{"compound": "O₂₁Pb₄Se₆V₂", "space_group": "Fdd2", "system": "on the r2SCAN structure", "method": "CAM-B3LYP", "theoretical Eg [eV]": 6.6}
{"compound": "AlSc₂", "space_group": "P6₃/mmc", "measured": "a = 4.888, c = 6.166 Å (Ni2In type, powder, X-ray diffraction)", "method": "PBE+D3", "a [Å]": 4.834, "unit-cell parameter c [Å]": 6.062}
{"compound": "gadolinium orthoferrite (GdFeO₃)", "measured": "bulk modulus = 182 GPa (GdFeO3-type perovskite, isothermal, from high-pressure compression)", "method": "r²SCAN+rVV10, under hydrostatic pressure", "bulk elastic modulus [GPa]": 196}
{"compound": "B₅BaKO₉", "space_group": "P2₁/c", "system": "on the r2SCAN structure", "method": "r²SCANh", "theoretical smallest valence-to-conduction band separation at the same k-point [eV]": 6.51}
{"compound": "L10 IrNb", "measured": "volume = 15.65 Å³/atom (diffraction)", "method": "revTPSS", "mean atomic volume [A^3/atom]": 16}
{"compound": "tetragonal Br₅CsPb₂", "method": "DFT-PBE", "formation enthalpy [eV atom⁻¹]": -1.2}
{"compound": "BaCu2GeS4", "space_group": "P3121", "method": "HSEsol", "formation enthalpy [eV atom⁻¹]": -1.0}
{"compound": "L21 Co₂FeGe", "measured": "ordered moment = 2.56 μB (for Fe, 5 K, powder neutron diffraction)", "method": "optB86b-vdW", "spin moment of cobalt [μB]": 1.36, "spin moment of iron [μB]": 2.81}
{"compound": "CdEuGeS₄", "space_group": "Ama2", "method": "B3LYP", "remark": "in its own antiferromagnetic order", "total magnetic moment per atom [μB per atom]": 0.0}
{"compound": "B2 IrLu", "space_group": "Pm-3m", "measured": "volume = 18.50 Å³/atom (diffraction)", "method": "DFT-PBE", "mean atomic volume [A^3/atom]": 19}
{"compound": "Ag₇P₃PbS₁₂", "space_group": "P2₁/c", "measured": "Ag7P3PbS12 (monoclinic): band gap = 2.09 eV", "method": "r²SCAN, corrected for spin-orbit coupling", "theoretical Eg [eV]": 1.8}
{"compound": "rutile-type zinc fluoride", "method": "DFT-HSE06", "static dielectric constant κ": 8}
{"compound": "CrS", "space_group": "C2/c", "method": "r²SCANh", "theoretical smallest valence-to-conduction band separation at the same k-point [eV]": 1.47}
{"compound": "B1 cerium monosulfide", "measured": "a = 5.778 Å (cubic)", "method": "optB88-vdW", "a [Å]": 5.721}
{"compound": "rock-salt lanthanum nitride", "measured": "a = 5.293 Å (rocksalt (NaCl))", "method": "SCAN", "a [Å]": 5.295}
{"compound": "BaCuO₅Sm₂", "space_group": "Pnma", "method": "BLYP", "remark": "4f moments left out", "spin moment of copper [μB]": 0.53}
{"compound": "monoclinic gallium telluride", "measured": "volume = 29.94 Å³/atom (diffraction)", "method": "RPBE", "remark": "it relaxed far from the starting structure", "mean atomic volume [A^3/atom]": 42}
{"compound": "BaH₂ (barium hydride)", "space_group": "Pnma", "measured": "volume = 18.54 Å³/atom (diffraction)", "method": "revPBE", "mean atomic volume [A^3/atom]": 19}
{"compound": "ZrS₃ (zirconium trisulfide)", "space_group": "P2₁/m", "measured": "band gap = 2.0 eV (roughly, at an unstated temperature)", "method": "rev-vdW-DF2", "theoretical Eg [eV]": 1.1}
{"compound": "B2 RhAl", "space_group": "Pm-3m", "measured": "formation enthalpy = -212.7 kJ/mol (powder, direct synthesis calorimetry)", "method": "AM05", "formation enthalpy [eV atom⁻¹]": -1.1}
{"compound": "perovskite neodymium gallate", "method": "revTPSS", "formation enthalpy [eV atom⁻¹]": -2.7}
{"compound": "B20 rhenium monosilicide", "measured": "volume = 13.61 Å³/atom (diffraction)", "method": "vdW-DF-cx", "mean atomic volume [A^3/atom]": 14}
{"compound": "fluorite-type cobalt disilicide", "measured": "volume = 12.87 Å³/atom (diffraction)", "method": "MS2", "mean atomic volume [A^3/atom]": 13}
{"compound": "anatase titanium dioxide", "measured": "formation enthalpy = -224.6 kcal/mol (anatase, 298 K)", "method": "PBE+D3", "formation enthalpy [eV atom⁻¹]": -3.1}